Computed values

Task: estimate the BLYP result for S₂Si [Pna2₁].
Answer: theoretical direct gap Eg,dir 3.300 eV

Task: estimate the PBE0-1/3 result for Cs₃O₂PS₂ [Imm2].
Answer: theoretical direct gap Eg,dir 5.548 eV

Q: What does M08-HX give for MgCd2O3 [P-3m1] (-1.5% biaxial strain in the (0001) plane)?
A: The theoretical direct gap Eg,dir is 5.392 eV.

Task: estimate the DD-RSH-CAM result for Be₂N₃P [Cmc2₁].
Answer: theoretical direct gap Eg,dir 7.534 eV

Q: What does DD-r2SCANH give for zinc-blende AlN (+2.25% shear strain between [110] and [001])?
A: The theoretical direct gap Eg,dir is 6.373 eV.
Experimentally, AlN (F-43m) has a smallest direct gap of 5.93 eV (film, spectroscopic ellipsometry).

Task: estimate the DFT (r2SCAN) result for Br₄KPdRb [Pmmm] (+1.12% shear strain between [001] and [100]).
Answer: theoretical direct gap Eg,dir 1.497 eV

Task: estimate the GLLB-SC result for GaAl2PAs2 [P3m1] (+2.4% biaxial strain in the (0001) plane, other dimensions held).
Answer: theoretical direct gap Eg,dir 1.885 eV

Task: estimate the DFT (r2SCAN) result for Au₂Ba₄OS₇Sr [Cm] (+1.5% biaxial strain in the (100) plane).
Answer: theoretical direct gap Eg,dir 0.466 eV

Q: What does DFT (LDA) give for tetragonal BrH₄N (+1.5% uniaxial strain along [100])?
A: The theoretical direct gap Eg,dir is 4.402 eV.

Q: What does r2SCANh give for TiO2(B) [C2/m]?
A: The theoretical direct gap Eg,dir is 4.276 eV.
Experiment gives TiO2 (anatase, I41/amd) a smallest direct gap of 3.98 eV (experiment quoted from earlier work).

Q: What does LDA+U give for PbZn3SSe3 [Pmm2] (on the lattice of PbCd3SSe3)?
A: The theoretical direct gap Eg,dir is 1.102 eV.

Task: estimate the DFT (LDA) result for CsSeTl [C2/m].
Answer: theoretical direct gap Eg,dir 1.470 eV